Calculated properties

When Nb3Si2 [P4/mbm, No. 127] is calculated with r²SCAN, the formation energy is -0.71 eV atom⁻¹.
We ran BEEF-vdW on PtN2O2 [R-3m] and found that its formation energy is -0.28 eV atom⁻¹.
We ran HSE on Zr2AuZn [Cmmm] and found that its formation energy is -0.35 eV atom⁻¹.
We ran revTPSS on SrRuPb2O6 [R-3, No. 148] (remark: doubtful: it includes the strain energy of another functional's geometry) and found that its formation energy is -1.37 eV atom⁻¹.
When AlGa2B6 [R-3m, No. 166] is calculated with GGA-PBEsol, the formation energy is 0.21 eV atom⁻¹.
When MgZnHg2S4 [Cm, No. 8] is calculated with GGA-PBEsol, the formation energy is -0.64 eV atom⁻¹.
We ran TPSS on Sr3CaCl8 [Pm-3m] and found that its formation energy is -2.53 eV atom⁻¹.
When In6GaNAs6 [R3m] is calculated with HSE (remark: doubtful: it includes the strain energy of another functional's geometry), the formation energy is -0.12 eV atom⁻¹.
When LaIr2SiAs [I4mm, No. 107] is calculated with BLYP, the formation energy is -0.76 eV atom⁻¹.
We ran PET-OMat-S (machine-learned potential) on TiV2C [Cmcm, No. 63] and found that its formation energy is -0.40 eV atom⁻¹.
We ran GGA-PBEsol on cesium telluride [Fm-3m, No. 225] and found that its formation energy is -1.04 eV atom⁻¹. As measured, Cs2Te (Pnma) has a formation enthalpy of -363 kJ/mol, or -1.254 eV per atom (at 298.15 K, by solution calorimetry).
When Ni2CuAl3 [Cmmm] is calculated with GGA-PBEsol, the formation energy is -0.54 eV atom⁻¹.